Computed values

formula, space group, case, theory, remark, top zone-centre optical mode [cm^-1], measured
WPt₅, P-62m, P = 6 GPa, EAM (force field), without LO-TO splitting, 159, -
Mg2Hg2S3Se, R3m, -2% biaxial strain in the (11-20) plane, HSE06, without LO-TO splitting, 373, -
alpha-quartz SiO₂, -, strained +2.25% in shear between [1-100] and [0001], PET-OMAD-S (machine-learned potential), without LO-TO splitting, 1131, "unstrained SiO2 (P3221): highest zone-centre phonon 1157 cm⁻¹ (1.5 K, infrared reflectivity fit)"
Ca₂MnO₃, Immm, in the unit cell of Ca₂CuO₃, CHGNet 0.3.0 (machine-learned potential), without LO-TO splitting, 618, -
CaZrNb₂B₈, Immm, -, PET-OMat-S (machine-learned potential), without LO-TO splitting, 769, -
ScRuNiAl, F-43m, -, PBEsol, without LO-TO splitting, 309, -
PtSi₄C₄Sn, P3m1, -, r²SCAN, without LO-TO splitting, 916, -
PbO, P6₃mc, -, vdW-DF2, without LO-TO splitting, 432, -
NaZnP, P-6m2, -, PBEsol, without LO-TO splitting, 350, -
Ga₃PSb₂, I-4m2, P = 1 GPa, PBEsol, without LO-TO splitting, 322, -
tetragonal PtS, -, -0.5% [100] uniaxial strain, r²SCAN, without LO-TO splitting, 474, -
Mg₃PdZn₂, P4/mmm, -, PBEsol, without LO-TO splitting, 292, -
LaPdSi, I41md, "+2.25% uniaxial strain along [110], other dimensions held", r²SCAN, without LO-TO splitting, 293, -
FeSi-type CoSi, -, +2.4% [110] uniaxial strain, SG4, without LO-TO splitting, 443, "unstrained CoSi (B20 cubic, P213): highest zone-centre phonon 423.4 cm⁻¹ (single crystal, 40 K, inelastic neutron scattering)"
Hf2Sn, I4/mmm, -, HSE06, without LO-TO splitting, 164, -
ordered InTe₀.₅S₀.₅, Pmn2₁, -, PBEsol, doubtful: it relaxed to a cell whose proportions differ from the given one's by over 8%; without LO-TO splitting, 282, -
ZnS, P3m1, -1.5% equibiaxial strain in (10-10), HSE06, without LO-TO splitting, 351, unstrained ZnS (F-43m): highest zone-centre phonon 277 cm⁻¹ (Raman scattering at room temperature)
In₂Ga₃NAs₄, R3m, +3% equibiaxial strain in (0001), PET-OMat-S (machine-learned potential), without LO-TO splitting, 543, -
PbCd₂SeTe₂, Cm, -0.75% [010] uniaxial strain, PBEsol, without LO-TO splitting, 181, -
Hg2Zn4S5Se, R3m, "+2% biaxial strain in the (0001) plane, other dimensions held", Stillinger-Weber (force field), without LO-TO splitting, 434, -
Mg₂Pb₂SSe₃, P3m1, in the unit cell of Mg₂Cd₂SSe₃, PBEsol, without LO-TO splitting, 367, -
MnAl, Pm-3m, +1% equibiaxial strain in (111), PBEsol, without LO-TO splitting, 353, -
Cs₃RbN₆Cl₂, P4, -, PBEsol, without LO-TO splitting, 2099, -
MgIr₂Sn₂, P-3m1, -, PBEsol, without LO-TO splitting, 301, -
Mn₂PtGe, P4/mmm, -3.6% [100] uniaxial strain, PBEsol, without LO-TO splitting, 278, -
Ca₂Bi₃, Immm, -, PET-OMat-S (machine-learned potential), without LO-TO splitting, 163, -
NbSSe, P3m1, -, r²SCAN+D3(BJ), without LO-TO splitting, 384, -
Ti2VMoN2, Imm2, -2% uniaxial strain along [001], r²SCAN, without LO-TO splitting, 655, -
HgTe, F-43m, -, PET-MAD-S 1.6+D3(BJ) (machine-learned potential), without LO-TO splitting, 104, "HgTe (zinc blende, F-43m): highest zone-centre phonon 116 cm⁻¹ (film, 1.5 K, resonant Raman scattering)"
TaRhGe, F-43m, -, PBEsol, without LO-TO splitting, 242, -
BaNiSn₃, I4mm, -1% equibiaxial strain in (001), PBEsol, without LO-TO splitting, 207, -
CrB-type VB, Cmcm, -, PET-OMAD-S (machine-learned potential), without LO-TO splitting, 780, -